DFT results

Task: estimate the r2SCAN meta-GGA result for SrYAu2Zn2 [P-3m1, trigonal].
Answer: ρλ product along [001] 30.79 10⁻¹⁶ Ω m²

Task: estimate the DFT (PBEsol) result for WMnCoGa [I4/mmm, tetragonal].
Answer: polycrystalline transverse sound velocity 2.756 km/s and Debye temperature from elastic wave velocities 398.6 K

Task: estimate the HISS result for V4ZnAlC2 [P-6m2, hexagonal] (at the lattice parameters of V4AuAlC2).
Answer: mean density of states in a window of roughly ±0.2 eV centred on EF 0.474 states/eV per atom

Task: estimate the PET-OMat-S (machine-learned potential) result for PbSnSSe [P2/m, monoclinic] (under uniaxial strain of -1.5% in the [100] direction).
Answer: cell volume per atom 27.4 Å³ per atom

Q: What does PET-MAD-S 1.6 (machine-learned potential) give for Pt7Te [Fm-3m, cubic]?
A: The shear modulus (VRH average) is 27.36 GPa, the E_VRH is 78.57 GPa, the c11 is 229.5 GPa, the c12 is 193.0 GPa, the c44 is 35.89 GPa and the Poisson's ratio (Voigt–Reuss–Hill average) is 0.436.

Q: What does GFN1-xTB (tight binding) give for InAl2P2As [I-4m2, tetragonal] (biaxially strained by -1.5% in the (110) plane)?
A: The energy difference ΔE with respect to the unstrained lattice is 2.878 meV/atom and the average in-plane normal stress (+ tensile, − compressive) is -1.379 GPa.

Task: estimate the r2SCAN meta-GGA result for Pd3PtTe4 [C2/m, monoclinic].
Answer: bulk elastic modulus 109 GPa

Task: estimate the r2SCAN meta-GGA result for Fe3GaSi2 [P6/mmm, hexagonal] (biaxially strained by +0.8% in the (0001) plane).
Answer: mean density of states in a window of roughly ±0.4 eV centred on EF 0.357 states/eV per atom, Γ-point frequency of the computational cell's topmost phonon branch 451.4 cm^-1, largest local spin magnetic moment μ_spin 2.067 μ_B, energy difference ΔE with respect to the unstrained lattice 1.774 meV/atom and average in-plane normal stress (+ tensile, − compressive) 2.657 GPa

Q: What does r²SCAN+D3(BJ) give for Sn3PtS6Se2 [P3m1] (+2.4% uniaxial strain along [11-20], other dimensions held) (remark: without LO-TO splitting)?
A: The highest phonon wavenumber at q = 0 (without LO–TO splitting) is 351 cm^-1.

Task: estimate the DFT-LDA result for elemental bromine (Br) [I4/m, tetragonal].
Answer: cell volume per atom 32.0 Å³ per atom
In the lab, Br (Cmce) shows a volume of 32.25 Å³/atom (80 K, diffraction).

Task: estimate the r2SCAN meta-GGA result for BaCa2SeO6 [R-3, rhombohedral] (biaxially strained by -2% in the (0001) plane).
Answer: lattice parameter along the a axis 5.860 angstrom, c lattice constant 13.97 angstrom, mass per unit volume 4.706 g cm⁻³, mean distance to the closest neighbouring atom 1.980 angstrom, shortest Se–X distance (X in the first shell) 1.807 angstrom and longest Se–neighbour distance in the first coordination sphere 1.807 angstrom

Q: What does r2SCAN meta-GGA give for BeZnSe2 [Pna2_1, orthorhombic] (under an applied pressure of 6 GPa)?
A: The static εr is 8.0.

Task: estimate the r²SCAN-L result for La6InAgZn4 [I4/mmm, tetragonal].
Answer: calculated band gap 0.00 eV

Q: What does DFT (PBEsol) give for AuGaTe2 [I-42d, tetragonal] (under uniaxial strain of +1.2% in the [110] direction)?
A: The lattice parameter along the a axis is 6.245 angstrom, the c lattice constant is 12.16 angstrom, the mass per unit volume is 7.314 g cm⁻³, the mean distance to the closest neighbouring atom is 2.665 angstrom, the shortest Ga–X distance (X in the first shell) is 2.652 angstrom and the longest Ga–neighbour distance in the first coordination sphere is 2.659 angstrom.

Task: estimate the DD-PBE0 result for Sr2IBr3 [P-4m2].
Answer: calculated minimum direct band gap 6.020 eV

Q: What does DFT-LDA give for Mg3TiAg4 [P4/mmm, tetragonal]?
A: The cell volume per atom is 16.8 Å³ per atom.

Q: What does revTPSS give for CaLa2SnN [P4/mmm, tetragonal] (remark: doubtful: it includes the strain energy of another functional's geometry)?
A: The heat of formation is -1.04 eV atom⁻¹.

Q: What does AM05 give for Sc2AlIn [Fm-3m]?
A: The c44 is 76.17 GPa and the Poisson's ratio (Voigt–Reuss–Hill average) is 0.325.

Q: What does LMBJ give for MnTe [Cmc21] (+2.4% uniaxial strain along [100])?
A: The largest local spin magnetic moment μ_spin is 4.072 μ_B.
When unstrained MnTe (NiAs type, P63/mmc) is measured, the ordered moment is 5 μB (for Mn).

Task: estimate the PBEsol+DMFT result for TiWGe [P4/nmm].
Answer: maximum PM-phase persistent d-shell moment 0.160 μ_B, instantaneous d-shell moment (maximum over sites) 1.639 μ_B and QP mass enhancement 1.111

Task: estimate the HSE06+BSE result for AlB4N5 [I-4, tetragonal] (under an applied pressure of 4 GPa).
Answer: 589 nm refractive index with excitonic contributions included 2.145

Task: estimate the DFT (PBEsol) result for Pd2CuIn [P4/mmm].
Answer: c13 136.9 GPa, c33 216.6 GPa, c44 87.79 GPa, Poisson's ratio (Voigt–Reuss–Hill average) 0.322, longitudinal wave velocity of the polycrystalline aggregate 4.797 km/s and polycrystalline transverse sound velocity 2.459 km/s

Q: What does r2SCAN meta-GGA give for CdSn3 [I4/mmm, tetragonal]?
A: The Drude plasma energy ħω_p averaged over directions is 8.901 eV, the bare in-plane plasma frequency ωp,ab is 8.683 eV, the intraband plasma energy for polarisation parallel to the c axis is 9.322 eV, the orientation-averaged ρλ product is 8.568 10⁻¹⁶ Ω m², the ρλ perpendicular to the c-axis is 9.085 10⁻¹⁶ Ω m² and the ρλ product along [001] is 7.692 10⁻¹⁶ Ω m².

Q: What does DFT (PBEsol) give for Ba2Cu2STeSe [Cm, monoclinic] (biaxially strained by +1% in the (001) plane)?
A: The energy difference ΔE with respect to the unstrained lattice is 1.109 meV/atom and the average in-plane normal stress (+ tensile, − compressive) is 0.698 GPa.

Q: What does r²SCAN+D3(BJ) give for GaSbSeTe2 [C2/m] (on the lattice of ScSbSeTe2)?
A: The calculated band gap is 0.00 eV.

Task: estimate the r2SCAN meta-GGA result for lithium gallium ditelluride (LiGaTe2) [R-3m, rhombohedral].
Answer: mean density of states in a window of roughly ±0.2 eV centred on EF 0.284 states/eV per atom, average vF 4.182 10⁵ m/s, Drude plasma energy ħω_p averaged over directions 2.322 eV, bare in-plane plasma frequency ωp,ab 2.643 eV, intraband plasma energy for polarisation parallel to the c axis 1.485 eV and orientation-averaged ρλ product 41.10 10⁻¹⁶ Ω m²

Task: estimate the DFT (PBEsol) result for Cs2TlInI4 [P2/m, monoclinic] (remark: without LO-TO splitting).
Answer: highest phonon wavenumber at q = 0 (without LO–TO splitting) 70 cm^-1

Task: estimate the DFT (PBEsol) result for In3Ga2AlAs6 [C222, orthorhombic].
Answer: lowest q = 0 optical phonon frequency ν_opt (minus sign if imaginary) 55.67 cm^-1, lattice thermal conductivity (κxx + κyy + κzz)/3 at 300 K 14.87 W/m-K and isotropic average of the lattice thermal conductivity tensor at 300 K in the absence of isotopic disorder 14.92 W/m-K

Task: estimate the r²SCAN+rVV10 result for TiNbMoSi [P4mm, tetragonal].
Answer: calculated band gap 0.00 eV

Q: What does PET-OMat-S (machine-learned potential) give for WMo4 [R-3m, rhombohedral] (remark: without LO-TO splitting)?
A: The highest phonon wavenumber at q = 0 (without LO–TO splitting) is 229 cm^-1.

Task: estimate the DFT-LDA result for L12 MnNi3.
Answer: magnetization M 0.96 μB per atom
Experimentally, it has a saturation moment per atom of 1.02 μB (Cu3Au type (L1_2)).

Task: estimate the PET-MAD-S 1.6 (machine-learned potential) result for GaAl2N2As [Cm, monoclinic].
Answer: lowest q = 0 optical phonon frequency ν_opt (minus sign if imaginary) 141.8 cm^-1